potassium silver iridium chloride (K2AgIrCl6) (P-3m1, #164), +1% strain along [1-100], no Poisson relaxation by PBEsol (remark: without LO-TO splitting) → highest optical phonon frequency at Γ 322 cm⁻¹
silicon(IV) oxide (SiO2) (Ibam, #72), biaxial ε∥ = -3.6%, (010) plane by r2SCAN → theoretical Eg (direct) 6.611 eV; vs observed: unstrained SiO2 (P42/mnm): optical gap = 8.75 eV (single crystal, 290 K, optical absorption threshold)
Ta2Fe2Ir3Rh (Fmmm) by HSE06 → volume per atom 14.5 Å³/atom
rhombohedral Bi (R-3m), +1.6% biaxial strain in the (11-20) plane, other dimensions held by HSE06 → average DOS within approximately ±0.2 eV of the Fermi level 0.049 states/eV per atom, strain energy 4.130 meV atom⁻¹, average in-plane stress (tensile positive) 1.085 GPa